{"compound": "monoclinic Na7Co2O6", "space_group": "C2/c, no. 15", "method": "DFT-PBEsol", "formation energy [eV per atom]": -1.24}
{"compound": "B27 iron monoboride", "method": "r2SCAN+rVV10", "cohesion energy [eV per atom]": 5.87}
{"compound": "3C-silicon carbide", "space_group": "F-43m, no. 216", "method": "RPBE", "remark": "without LO-TO splitting", "highest optical phonon frequency at Γ [cm^-1]": 766, "measured": "highest zone-centre phonon 797.5 cm⁻¹ (3C (zinc blende), 292 K, FTIR reflectance)"}
{"compound": "cubic YbB6 (ytterbium hexaboride)", "space_group": "Pm-3m, no. 221", "system": "at the HSE06 geometry", "method": "HSE06 with spin-orbit coupling", "theoretical E_gap [eV]": 0.00, "measured": "band gap 0.32 eV (cubic hexaboride (CsCl-type arrangement), single crystal, 30 K, ARPES with K-dosing and non-parabolic dispersion fits)"}
{"compound": "cassiterite (tin dioxide)", "method": "AM05", "average volume per atom [Å³ per atom]": 12.2, "measured": "volume 11.92 Å³/atom (diffraction)"}
{"compound": "D03 Fe3Ga", "space_group": "Fm-3m", "method": "DFT-PBE", "formation energy [eV per atom]": -0.09}
{"compound": "PrScO3", "space_group": "Pnma", "system": "on the r2SCAN structure", "method": "G0W0@HSE06", "remark": "4f levels left out", "theoretical E_gap [eV]": 7.29, "measured": "band gap 4.74 eV"}
{"compound": "LuCd4O(BO3)3", "space_group": "Cm", "method": "rVV10", "average volume per atom [Å³ per atom]": 12.2, "measured": "volume 11.77 Å³/atom (293 K, diffraction)"}
{"compound": "B-type samarium oxide", "method": "vdW-DF3-opt2", "average volume per atom [Å³ per atom]": 14.9, "measured": "volume 14.97 Å³/atom (diffraction)"}
{"compound": "diamond-cubic germanium", "space_group": "Fd-3m, no. 227", "method": "DFT (r2SCAN)", "theoretical direct band gap [eV]": 0.37}
{"compound": "cubic CuV2S4", "space_group": "Fd-3m, no. 227", "method": "DFT (LDA)", "cell parameter a [angstrom]": 9.521, "measured": "a = 9.808 Å (295 K, powder X-ray diffraction)"}
{"compound": "ZrCl3", "space_group": "P63/mcm", "method": "r2SCANh", "cell parameter a [angstrom]": 6.581, "c [angstrom]": 6.073, "measured": "a = 6.38 Å (β-TiCl3 type, X-ray diffraction)"}
{"compound": "BGO (bismuth germanate)", "method": "revPBE+D3", "static dielectric constant ε0": 17.3, "measured": "static permittivity 16.3"}
{"compound": "hexagonal Sc2Al", "space_group": "P63/mmc, no. 194", "method": "optB86b-vdW", "average volume per atom [Å³ per atom]": 20.9}
{"compound": "SrFe2As2", "space_group": "I4/mmm", "method": "vdW-DF-cx", "cell parameter a [angstrom]": 3.882, "c [angstrom]": 11.897, "measured": "a = 3.928, c = 12.392 Å (tetragonal ThCr2Si2-type (122), powder X-ray diffraction)"}
{"compound": "triclinic copper tungstate", "method": "B3LYP", "formation energy [eV per atom]": -1.81, "measured": "formation enthalpy -1105 kJ/mol (298 K)"}